Formula; Symmetry; Case; Functional; Remark; Result; expt.
ordered AlTe0.25Se0.5S0.25; P3m1; shear strain of +2.25% between the [1-100] and [0001] directions; LDA; -; calculated smallest direct gap 1.091 eV; -
MnCdS2; P-3m1; -; PBEsol; not the ground state; largest spin moment on one atom 4.138 μB; -
rhombohedral SbI3; R-3; (0001) in-plane biaxial strain of +1%, no out-of-plane cell relaxation; PBE+D3(BJ); -; "lowest optical phonon at the zone centre (negative if imaginary) 35.47 cm⁻¹; mean electronic relative permittivity 7.345; long-wavelength refractive index (mean over directions) 2.710; birefringence (extraordinary less ordinary index) -0.341"; unstrained SbI3 (R-3): electronic permittivity = 5.3 (in the basal plane), refractive index = 2.78 (at 589 nm, 298 K), size of the birefringence = 0.46 (single crystal, at 700 nm, 295 K, uniaxial negative)
MnTe; P63/mmc; at 2 GPa; PBEsol; -; "mean Fermi velocity 3.131 10⁵ m/s; largest spin moment on one atom 3.560 μB"; MnTe (NiAs type, P63/mmc) at ambient pressure: ordered moment = 5 μB (for Mn)
GaB2Sb2P; Amm2; -; SCAN; -; density of states within about 0.4 eV of the Fermi level 0.271 states/eV per atom; -
GaAlN2; P3m1; +2.4% biaxial strain in the (0001) plane, other dimensions held; PBEsol; -; static dielectric constant 10.2; -
ZnMn6GeC2; P4/mmm; +1% [001] uniaxial strain; LDA; -; "lattice constant a 3.715 Å; lattice constant c 7.539 Å; density 7.845 g/cm³; mean distance to the nearest neighbour 2.015 Å; shortest distance from Zn to its first shell of neighbours 2.627 Å; longest distance from Zn to its first shell of neighbours 2.701 Å"; -
ScNi; Pm-3m; -; MACE-MPA-0 (machine-learned potential); without LO-TO splitting; highest zone-center phonon 171 cm⁻¹; -
In3Ga2P3As2; R3m; at 3 GPa; r²SCAN+D4; -; volume 23.4 Å³ per atom; -
LiAsF6; R-3; -2% uniaxial strain along [11-20]; PBEsol; without LO-TO splitting; highest zone-center phonon 667 cm⁻¹; unstrained LiAsF6 (R-3): highest zone-centre phonon = 712 cm⁻¹ (powder, infrared absorption)
Cd6SSe5; R3; -; optB88-vdW; -; formation energy -0.64 eV per atom; -
Sr2FeTeO6; Fm-3m; -; PBEsol; -; "lattice constant a 7.997 Å; density 5.905 g/cm³; mean distance to the nearest neighbour 2.163 Å"; -